Ba₄Cu₃O₈ [Cmcm]
functional: DFT (r2SCAN)
formation energy: -1.90 eV/atom

Sn₂Hf₂N [P3̄m1]
functional: DFT (r2SCAN)
volume: 20.2 Å³/atom

Si₁₂B₄C₁₅ [I4̄3m]
functional: hybrid DFT (HSE06)
formation energy: -0.16 eV/atom

Zr₂GeO₆(010) surface [C2/c]
functional: DFT (r2SCAN)
surface energy: 1.15 J/m2

IrTi₃O₈ [P4̄2₁m]
functional: r²SCAN+U
density: 6.07 g/cm³
energy above competing phases: 62 meV/atom

Hf₂CaN₃ [P3̄m1]
functional: DFT (r2SCAN)
density: 9.75 g/cm³
cohesive energy: 6.72 eV/atom
states at Fermi level: 0.169 per eV per atom

Ca4CdO5 [I4/mmm]
functional: DFT (r2SCAN)
density: 4.30 g/cm³
energy above competing phases: 3 meV/atom
cohesive energy: 5.19 eV/atom

Mg27Te16Se7S4 [R3m]
functional: hybrid DFT (HSE06)
calculated least direct gap: 3.03 eV

CaTe₂O₅ [P4₂/nbc]
functional: hybrid DFT (HSE06)
calculated band gap: 4.41 eV

Mo₃B₂(111) surface [P4/mbm]
functional: DFT (r2SCAN)
surface energy: 3.08 J/m2

Be₅TeS₄ [P2₁]
functional: hybrid DFT (HSE06)
net magnetic moment: 0.00 μB/atom

AlIn₂PtPd₄ [Pbam]
functional: r²SCAN+rVV10
volume: 15.7 Å³/atom

TeSeO4 [Pmc21]
functional: DFT (r2SCAN)
volume: 15.0 Å³/atom
experiment: TeSeO4 (P1): volume 15.14 Å³/atom (diffraction)

orthorhombic Mo₃Al₂O₁₂
functional: DFT (r2SCAN)
calculated least direct gap: 4.27 eV

Cs24Sn7As2Te23 [P1]
functional: HSEsol
formation energy: -0.94 eV/atom

TlLi₂ [P6/mmm]
functional: DFT (r2SCAN)
net magnetic moment: 0.00 μB/atom

AcRaS₂ [R3̄m]
functional: DFT (PBEsol)
bulk modulus: 61 GPa

Al₂CuLiSe₄ [Pc]
functional: r²SCAN+rVV10
shear modulus: 24 GPa
Young's modulus: 64 GPa

Sn₂Ni(111) surface [Fm3̄m]
functional: the study of adsorption in HSE06+D4 (starting from r²SCAN's structures)
adsorption energy of H by HSE06+D4: -0.06 eV

KSiH₃S [C2/m]
functional: hybrid DFT (HSE06)
calculated least direct gap: 4.76 eV
density: 1.33 g/cm³
energy above competing phases: -11 meV/atom

BaSiTeO₆ [P312]
functional: r²SCAN+rVV10
density: 5.19 g/cm³
cohesive energy: 5.31 eV/atom

BaSe2 [C2/c]
functional: hybrid DFT (HSE06)
calculated band gap: 1.64 eV

TiSn4O6 [P-421c]
functional: DFT (r2SCAN)
density: 4.74 g/cm³
energy above competing phases: 42 meV/atom
cohesive energy: 5.05 eV/atom

Mg₆GeTe₈ [P4̄2m]
functional: r²SCAN+rVV10
volume: 33.7 Å³/atom

Sm₂O₅C [C2/c]
functional: hybrid DFT (HSE06)
remark: 4f levels left out
calculated band gap: 5.81 eV

Hf₈Si₈PS₇ [P4mm]
functional: DFT (r2SCAN)
formation energy: -1.22 eV/atom

HfW8Al [C2/m]
functional: DFT (r2SCAN)
shear modulus: 114 GPa
Young's modulus: 298 GPa

ReSc₂Si₂ [P4/mbm]
functional: DFT (r2SCAN)
calculated band gap: 0.00 eV

Zr3Ti2Si3 [Fmm2], (112) surface
functional: DFT (r2SCAN)
surface energy: 1.90 J/m2

NaSnP [R-3m]
functional: hybrid DFT (HSE06)
calculated least direct gap: 0.68 eV

ZnMgO₂(110) surface [Pmc2₁]
functional: DFT (r2SCAN)
surface energy: 1.30 J/m2

PdCa₂(0001) surface [P6̄2m]
functional: DFT (r2SCAN)
surface energy: 0.60 J/m2